formula  space group  case  lab value  theory  remark  result
stannite CdCu2SiTe4  I-42m  (001) biaxial strain, ε = +1.5%  -  PET-OMAD-S (machine-learned potential)  -  volume 28 Å^3/atom
AlGa4As3N2  C2  -  -  HSE06  -  electron band mass 0.11 mₑ
Cu2AuZn5  I4/mmm  -  -  WC  doubtful: it includes the strain energy of another functional's geometry  enthalpy of formation -0.1 eV atom⁻¹
NiAs-type TiSe  -  -  -  vdW-DF3-opt1  -  lowest ω_opt(Γ) (< 0 if imaginary) 172.8 cm^-1
ZrPtSi  Pnma  -  -  PBEsol  without LO-TO splitting  ω_max(Γ) 388 cm^-1
Y2InCu3O6  C2/m  -  -  RS-DDH  -  calculated bandgap energy 3.7 eV
InLuS2  R3m  -  -  N12  -  volume 24 Å^3/atom
SrTe  P63/mmc  [11-20] axis strained uniaxially by +1.2%  unstrained SrTe (Fm-3m): smallest direct gap = 3.6 eV (optical spectroscopy)  evGW0@r2SCAN  -  calculated bandgap energy 3.2 eV
Li3ClI2  Imm2  -  -  r2SCAN  -  electron band mass 0.41 mₑ
LaRh2B2P  I4/mmm  -  -  PBEsol  without LO-TO splitting  ω_max(Γ) 572 cm^-1
PdMn  Cmmm  -  -  PET-OMat-S (machine-learned potential)  not the ground state; without LO-TO splitting  ω_max(Γ) 217 cm^-1
Pt10RhIr  I4/mmm  -  -  r2SCAN+rVV10+SOC  -  DOS near EF (about ±0.4 eV) 1.345 states/eV per atom
Mn2P  P4/nmm  on the lattice of Mn2As  -  PBEsol  -  magnetization M 1.6 Bohr magnetons per atom
MgHgMo2N4  P-3m1  -  -  r2SCAN+rVV10  -  calculated bandgap energy 0.0 eV
B3 BeS  -  (110) biaxial strain, ε = -1%  -  HSE06  -  volume 14 Å^3/atom
Ge2SnTeS3  Cm  -  -  PBEsol  -  density 4.856 g/cc; average nearest-neighbor distance 2.585 angstrom; a-axis lattice constant 14.53 angstrom; b-axis lattice constant 3.785 angstrom; cell length c 6.603 angstrom; interaxial angle β in the conventional cell 113.2 °
BaSrCaAs2  Cmc21  -  -  PET-OMAD-S (machine-learned potential)  -  Hill-averaged shear modulus GH 17.47 GPa; modulus of elasticity (Hill average) 44.04 GPa; VRH Poisson's ratio 0.260; longitudinal acoustic velocity (polycrystalline average) 3.578 km s⁻¹; transverse wave speed cT in a polycrystalline solid 2.037 km s⁻¹; elastic-constant Debye temperature TD 210.7 K
ordered Cd0.75Zn0.25S0.5Te0.5  R3m  -  -  Stillinger-Weber (force field)  -  volume 28 Å^3/atom
ordered AgGaS0.5Se1.5  C2  -  -  HSE06  -  smallest first-neighbour distance of gallium 2.308 angstrom; maximum first-shell bond length around gallium 2.422 angstrom
Ti2ZrHf3N6  P4/mmm  -  -  PET-OMat-S (machine-learned potential)  -  Hill-averaged shear modulus GH 139.7 GPa; modulus of elasticity (Hill average) 353.9 GPa; second-order elastic constant C11 440.1 GPa; second-order elastic constant C12 205.8 GPa; second-order elastic constant C13 124.1 GPa; second-order elastic constant C33 491.1 GPa
BiLaCs2Se4  P2/m  -  -  PBEsol  -  electron band mass 0.32 mₑ
ZnCuNiLu  R3m  -  -  PBEsol  -  volume 16 Å^3/atom
SnTaZrS6  P3m1  -  -  vdW-DF-cx  -  DOS near EF (about ±0.2 eV) 0.286 states/eV per atom
Al3As2Sb  P63mc  -  -  r2SCAN  -  calculated minimum direct band gap 1.166 eV
ordered In0.25Al0.75P  Amm2  -  -  HSE06  -  volume 22 Å^3/atom
Ti3SiN2  P63/mmc  -  -  PBEsol  -  DOS near EF (about ±0.4 eV) 0.386 states/eV per atom; Hill-averaged shear modulus GH 140.0 GPa; modulus of elasticity (Hill average) 346.9 GPa; second-order elastic constant C11 371.8 GPa; second-order elastic constant C12 125.8 GPa; second-order elastic constant C13 150.5 GPa
delafossite CuAlO2  R-3m  +1.5% biaxial strain in the (10-10) plane, other dimensions held  -  HSE06  -  calculated bandgap energy 3.3 eV
Ta4WMo  P4/mmm  -  -  PET-OMat-S (machine-learned potential)  -  second-order elastic constant C44 43.36 GPa; VRH Poisson's ratio 0.381; longitudinal acoustic velocity (polycrystalline average) 4.203 km s⁻¹; transverse wave speed cT in a polycrystalline solid 1.841 km s⁻¹; elastic-constant Debye temperature TD 238.8 K
ZnMn3S2Te2  R3m  -  -  N12  not the ground state; doubtful: it includes the strain energy of another functional's geometry  enthalpy of formation 0.0 eV atom⁻¹
Zn3Cd3S4Se2  P3m1  -  -  r2SCAN  -  electron band mass 0.15 mₑ
W2S3O3  C2/m  -  -  HSEsol  -  largest normal-mode wavenumber at the simulation cell's Brillouin-zone center 866.8 cm^-1
wurtzite ZnSe  P63mc  at 4 GPa  ZnSe (cubic ZnS type, F-43m) at ambient pressure: bulk modulus = 60 GPa (mean cation polyhedral modulus, equals crystal's by symmetry)  PET-OMAD-S (machine-learned potential)  -  bulk modulus K 79 GPa